First-principles data

Na2HfWO6 (R-3) was studied in HSE06, where its calculated minimum vertical gap between the valence and conduction bands equals 3.91 eV and its calculated band gap with SOC equals 3.78 eV.
Within HSE06, Ba2GeTe2Se2 (P21/m) is found to have a calculated minimum vertical gap between the valence and conduction bands of 1.57 eV.
actinium nitride (P63mc) was studied in r2SCAN, where its calculated minimum vertical gap between the valence and conduction bands equals 0.99 eV.
ZnSn(BO3)2 (R-3) was studied in HSE06, where its calculated minimum vertical gap between the valence and conduction bands equals 5.58 eV, its D_calc equals 5.18 g/cm^3 and its formation energy with respect to competing phases equals 32 meV per atom.
Within r2SCAN, Cu3TaTe2Se2 (Cmm2) is found to have a calculated minimum vertical gap between the valence and conduction bands of 1.83 eV.
AgCd2BS4 (Pmn21) was studied in HSE06, where its calculated minimum vertical gap between the valence and conduction bands equals 2.65 eV and its calculated band gap with SOC equals 2.64 eV.
Within r2SCAN+rVV10, Rb2HgSnS4 (C2) is found to have a calculated minimum vertical gap between the valence and conduction bands of 2.37 eV.
In the lab, AgGa0.5In0.5Se2 (alloy, I-42d) shows a band gap of 1.4 eV (optical transmission edge). Ag2InGaSe4 (I-4) was studied in HSE06, where its calculated minimum vertical gap between the valence and conduction bands equals 1.18 eV, its calculated band gap with SOC equals 1.11 eV, its D_calc equals 5.58 g/cm^3 and its formation energy with respect to competing phases equals 1 meV per atom.
In experiments on ZnV2O6 (C2/m), the smallest direct gap is 2.6 eV (powder, diffuse reflectance). brannerite-type zinc metavanadate (C2/m) was studied in HSE06, where its calculated minimum vertical gap between the valence and conduction bands equals 3.85 eV.
Within HSE06, SrZrN2 (R-3m) is found to have a calculated minimum vertical gap between the valence and conduction bands of 1.72 eV, a calculated band gap with SOC of 1.13 eV, a D_calc of 5.95 g/cm^3 and a formation energy with respect to competing phases of 11 meV per atom.
Ca4Ta2O9 (P21/c) was studied in HSE06, where its calculated minimum vertical gap between the valence and conduction bands equals 5.66 eV, its calculated band gap with SOC equals 5.60 eV, its D_calc equals 5.78 g/cm^3 and its formation energy with respect to competing phases equals -38 meV per atom.
Within r2SCAN+D4, BiCdO2Cl (P21/m) is found to have a calculated minimum vertical gap between the valence and conduction bands of 3.59 eV.
LuCrO4 (I41/amd) was studied in r2SCAN+U, where its calculated minimum vertical gap between the valence and conduction bands equals 0.61 eV.
Within HSE06, Mg2AsN3 (Cmc21) is found to have a calculated minimum vertical gap between the valence and conduction bands of 4.29 eV, a D_calc of 3.85 g/cm^3 and a formation energy with respect to competing phases of -87 meV per atom.
YTa3N6 (P21/m) was studied in HSE06, where its calculated minimum vertical gap between the valence and conduction bands equals 0.97 eV.
CuGa3As2Te2 (P-4m2) was studied in HSE06, where its calculated minimum vertical gap between the valence and conduction bands equals 0.86 eV and its calculated band gap with SOC equals 0.68 eV.
AgAl3As2Se2 (P-4m2) was studied in HSE06, where its calculated minimum vertical gap between the valence and conduction bands equals 2.06 eV, its calculated band gap with SOC equals 1.99 eV, its D_calc equals 4.31 g/cm^3 and its formation energy with respect to competing phases equals 18 meV per atom.
Within HSE06, Y2O2(O2) (C2/m) is found to have a calculated minimum vertical gap between the valence and conduction bands of 5.87 eV, a calculated band gap with SOC of 5.66 eV, a D_calc of 5.22 g/cm^3 and a formation energy with respect to competing phases of 27 meV per atom.
Within HSE06, Sr2GaSbO6 (R-3) is found to have a calculated minimum vertical gap between the valence and conduction bands of 3.30 eV.
Experiment gives AgSbS2 (miargyrite, C2/c) a density of 5.25 g/cm³. Experiment gives AgSbS2 (miargyrite, monoclinic, Cc) a band gap of 1.72 eV (powder, diffuse reflectance spectroscopy). AgSbS2 (Pnma) was studied in HSE06+D3, where its calculated minimum vertical gap between the valence and conduction bands equals 2.18 eV, its D_calc equals 5.50 g/cm^3 and its formation energy with respect to competing phases equals 11 meV per atom.
Within HSE06, Ti2SnO6 (P42/mnm) is found to have a calculated minimum vertical gap between the valence and conduction bands of 3.28 eV.
Within HSE06, rock-salt MgS (Fm-3m) is found to have a calculated minimum vertical gap between the valence and conduction bands of 4.93 eV.
Within HSE06, KTbZnO3 (Cmcm) (remark: 4f levels left out) is found to have a calculated minimum vertical gap between the valence and conduction bands of 4.45 eV.
NaCu3Se2 (C2/m) was studied in HSE06, where its calculated minimum vertical gap between the valence and conduction bands equals 0.90 eV, its D_calc equals 5.48 g/cm^3 and its formation energy with respect to competing phases equals -11 meV per atom.